{"compound": "FrCsTe", "space_group": "P-62m", "method": "r2SCAN+rVV10, harmonic", "lowest zone-center optical phonon frequency from r2SCAN (imaginary modes shown as negative) [cm⁻¹]": 28, "maximum Γ-point phonon frequency ω_max (r²SCAN, no non-analytic term correction) [cm⁻¹]": 94, "ω_min at cell-doubling q-points (r2SCAN, negative if imaginary) [cm⁻¹]": 16, "r2SCAN most negative phonon frequency (0 if no imaginary modes) [cm⁻¹]": 0, "highest lattice vibrational frequency from the r2SCAN meta-GGA [cm⁻¹]": 105, "average phonon frequency (r2SCAN) [cm⁻¹]": 51}
{"compound": "Bi2RbIF6", "space_group": "Cmmm", "method": "r2SCAN+rVV10, harmonic", "lowest zone-center optical phonon frequency from r2SCAN (imaginary modes shown as negative) [cm⁻¹]": 35, "maximum Γ-point phonon frequency ω_max (r²SCAN, no non-analytic term correction) [cm⁻¹]": 404, "ω_min at cell-doubling q-points (r2SCAN, negative if imaginary) [cm⁻¹]": -52, "r2SCAN most negative phonon frequency (0 if no imaginary modes) [cm⁻¹]": -52, "highest lattice vibrational frequency from the r2SCAN meta-GGA [cm⁻¹]": 465}
{"compound": "PtPdBr4", "space_group": "R-3", "method": "r2SCAN+rVV10, harmonic", "lowest zone-center optical phonon frequency from r2SCAN (imaginary modes shown as negative) [cm⁻¹]": 36, "maximum Γ-point phonon frequency ω_max (r²SCAN, no non-analytic term correction) [cm⁻¹]": 255, "ω_min at cell-doubling q-points (r2SCAN, negative if imaginary) [cm⁻¹]": 25, "r2SCAN most negative phonon frequency (0 if no imaginary modes) [cm⁻¹]": 0, "highest lattice vibrational frequency from the r2SCAN meta-GGA [cm⁻¹]": 255, "average phonon frequency (r2SCAN) [cm⁻¹]": 135}
{"compound": "CoScH6", "space_group": "F-43m", "method": "r2SCAN, harmonic", "lowest zone-center optical phonon frequency from r2SCAN (imaginary modes shown as negative) [cm⁻¹]": 232, "maximum Γ-point phonon frequency ω_max (r²SCAN, no non-analytic term correction) [cm⁻¹]": 1973, "ω_min at cell-doubling q-points (r2SCAN, negative if imaginary) [cm⁻¹]": 107, "r2SCAN most negative phonon frequency (0 if no imaginary modes) [cm⁻¹]": 0, "highest lattice vibrational frequency from the r2SCAN meta-GGA [cm⁻¹]": 2006, "average phonon frequency (r2SCAN) [cm⁻¹]": 935}
{"compound": "TiThBa2O6", "space_group": "Fm-3m", "method": "r2SCAN, harmonic", "lowest zone-center optical phonon frequency from r2SCAN (imaginary modes shown as negative) [cm⁻¹]": -93, "maximum Γ-point phonon frequency ω_max (r²SCAN, no non-analytic term correction) [cm⁻¹]": 778, "ω_min at cell-doubling q-points (r2SCAN, negative if imaginary) [cm⁻¹]": -49, "r2SCAN most negative phonon frequency (0 if no imaginary modes) [cm⁻¹]": -93, "highest lattice vibrational frequency from the r2SCAN meta-GGA [cm⁻¹]": 778, "octahedral rotation mode frequency (r2SCAN, negative means imaginary) [cm⁻¹]": -93}
{"compound": "elpasolite (AlNaK2F6)", "method": "r2SCAN, harmonic", "lowest zone-center optical phonon frequency from r2SCAN (imaginary modes shown as negative) [cm⁻¹]": 64, "maximum Γ-point phonon frequency ω_max (r²SCAN, no non-analytic term correction) [cm⁻¹]": 590, "ω_min at cell-doubling q-points (r2SCAN, negative if imaginary) [cm⁻¹]": 68, "r2SCAN most negative phonon frequency (0 if no imaginary modes) [cm⁻¹]": 0, "highest lattice vibrational frequency from the r2SCAN meta-GGA [cm⁻¹]": 666, "average phonon frequency (r2SCAN) [cm⁻¹]": 271, "measured": "highest zone-centre phonon = 590 cm⁻¹ (infrared band)"}
{"compound": "CuLiS", "space_group": "F-43m", "method": "r2SCAN, harmonic", "lowest zone-center optical phonon frequency from r2SCAN (imaginary modes shown as negative) [cm⁻¹]": 153, "maximum Γ-point phonon frequency ω_max (r²SCAN, no non-analytic term correction) [cm⁻¹]": 381, "ω_min at cell-doubling q-points (r2SCAN, negative if imaginary) [cm⁻¹]": 82, "r2SCAN most negative phonon frequency (0 if no imaginary modes) [cm⁻¹]": 0, "highest lattice vibrational frequency from the r2SCAN meta-GGA [cm⁻¹]": 437, "average phonon frequency (r2SCAN) [cm⁻¹]": 235}
{"compound": "RuBaKH7", "space_group": "P-421m", "method": "r2SCAN, harmonic", "lowest zone-center optical phonon frequency from r2SCAN (imaginary modes shown as negative) [cm⁻¹]": 59, "maximum Γ-point phonon frequency ω_max (r²SCAN, no non-analytic term correction) [cm⁻¹]": 2094, "ω_min at cell-doubling q-points (r2SCAN, negative if imaginary) [cm⁻¹]": 23, "r2SCAN most negative phonon frequency (0 if no imaginary modes) [cm⁻¹]": 0, "highest lattice vibrational frequency from the r2SCAN meta-GGA [cm⁻¹]": 2096, "average phonon frequency (r2SCAN) [cm⁻¹]": 759}
{"compound": "SbO2F", "space_group": "Pnma", "method": "r2SCAN+rVV10, harmonic", "lowest zone-center optical phonon frequency from r2SCAN (imaginary modes shown as negative) [cm⁻¹]": 20, "maximum Γ-point phonon frequency ω_max (r²SCAN, no non-analytic term correction) [cm⁻¹]": 758, "ω_min at cell-doubling q-points (r2SCAN, negative if imaginary) [cm⁻¹]": 13, "r2SCAN most negative phonon frequency (0 if no imaginary modes) [cm⁻¹]": 0, "highest lattice vibrational frequency from the r2SCAN meta-GGA [cm⁻¹]": 775, "average phonon frequency (r2SCAN) [cm⁻¹]": 383}
{"compound": "WOCl3", "space_group": "P-1", "method": "r2SCAN+rVV10, harmonic", "lowest zone-center optical phonon frequency from r2SCAN (imaginary modes shown as negative) [cm⁻¹]": 39, "maximum Γ-point phonon frequency ω_max (r²SCAN, no non-analytic term correction) [cm⁻¹]": 651, "ω_min at cell-doubling q-points (r2SCAN, negative if imaginary) [cm⁻¹]": 15, "r2SCAN most negative phonon frequency (0 if no imaginary modes) [cm⁻¹]": 0, "highest lattice vibrational frequency from the r2SCAN meta-GGA [cm⁻¹]": 976, "average phonon frequency (r2SCAN) [cm⁻¹]": 254}
{"compound": "Sn2RhTlS6", "space_group": "C2/m", "method": "r2SCAN+rVV10, harmonic", "lowest zone-center optical phonon frequency from r2SCAN (imaginary modes shown as negative) [cm⁻¹]": 37, "maximum Γ-point phonon frequency ω_max (r²SCAN, no non-analytic term correction) [cm⁻¹]": 333, "ω_min at cell-doubling q-points (r2SCAN, negative if imaginary) [cm⁻¹]": 24, "r2SCAN most negative phonon frequency (0 if no imaginary modes) [cm⁻¹]": 0, "highest lattice vibrational frequency from the r2SCAN meta-GGA [cm⁻¹]": 343, "average phonon frequency (r2SCAN) [cm⁻¹]": 209}
{"compound": "(H3O)Cl·H2O", "space_group": "Pm", "method": "r2SCAN+rVV10, harmonic", "lowest zone-center optical phonon frequency from r2SCAN (imaginary modes shown as negative) [cm⁻¹]": 115, "maximum Γ-point phonon frequency ω_max (r²SCAN, no non-analytic term correction) [cm⁻¹]": 3448, "ω_min at cell-doubling q-points (r2SCAN, negative if imaginary) [cm⁻¹]": -14, "highest lattice vibrational frequency from the r2SCAN meta-GGA [cm⁻¹]": 3523}